Calculated properties

| compound | space group | system | theory | remark | result | measured |
|---|---|---|---|---|---|---|
| BaV2F12 | P1 | - | r²SCAN+rVV10 | - | computed smallest valence-to-conduction band gap at the same k-point 3.489 eV | - |
| In4S3Se3 | C2 | - | HSEsol | - | computed smallest valence-to-conduction band gap at the same k-point 0.670 eV | - |
| InGa2P2Sb (010) | Imm2 | 4.1 Å film | HSE06 | - | computed smallest valence-to-conduction band gap at the same k-point 1.222 eV | - |
| Pb3S2Se (100) | P21/m | 14.6 Å film | HSE06 | - | computed smallest valence-to-conduction band gap at the same k-point 1.225 eV | - |
| Ca2MgSe3 | Immm | - | r²SCAN+D3(BJ)-ATM | - | computed smallest valence-to-conduction band gap at the same k-point 3.274 eV | - |
| Rb4GaI5 | I4 | (110) surface, 15.9 Å film | MS-PBEl | - | computed smallest valence-to-conduction band gap at the same k-point 3.534 eV | - |
| CdHg4SSe4 | I-4m2 | - | HISS | - | computed smallest valence-to-conduction band gap at the same k-point 0.544 eV | - |
| HgI2 | I41/amd | sheet, 2 layers | HISS | - | computed smallest valence-to-conduction band gap at the same k-point 2.901 eV; orientationally averaged effective hole mass (harmonic average) 0.787 m₀ | bulk HgI2 (tetragonal, P42/nmc): band gap 2.13 eV (300 K, direct) |
| YSeF (10-10) | P63/mmc | 10.5 Å film | HISS+SOC | - | computed smallest valence-to-conduction band gap at the same k-point 3.318 eV | - |
| 12H polytype of CdI2 | P-3m1 | - | HSE06+D3 | - | computed smallest valence-to-conduction band gap at the same k-point 3.452 eV | CdI2 (P63mc): smallest direct gap 3.8 eV (at an unstated temperature, by optical reflectivity, on a single crystal) |
| Ga2S3 | Cmc21 | 2D slab, 1 layer | HSE06+D3 | - | computed smallest valence-to-conduction band gap at the same k-point 3.026 eV | bulk Ga2S3 (Cc): band gap 3.2 eV |
| IrInO4 | P2/c | - | HISS+SOC | doubtful | computed smallest valence-to-conduction band gap at the same k-point 1.988 eV | - |
| Rb2PtH6 | Fm-3m | - | HSE06 | - | computed smallest valence-to-conduction band gap at the same k-point 5.117 eV | - |
| CsO3Br | R3m | - | HISS+SOC | - | computed smallest valence-to-conduction band gap at the same k-point 6.566 eV | - |
| CuIrS2 | P2/m | (100) surface, 11.8 Å film | r²SCAN | - | computed smallest valence-to-conduction band gap at the same k-point 0.669 eV | - |
| Ge6SnSe8 | R-3 | 2D slab, 2 layers | HISS | - | computed smallest valence-to-conduction band gap at the same k-point 1.331 eV; orientationally averaged effective hole mass (harmonic average) 1.190 m₀ | - |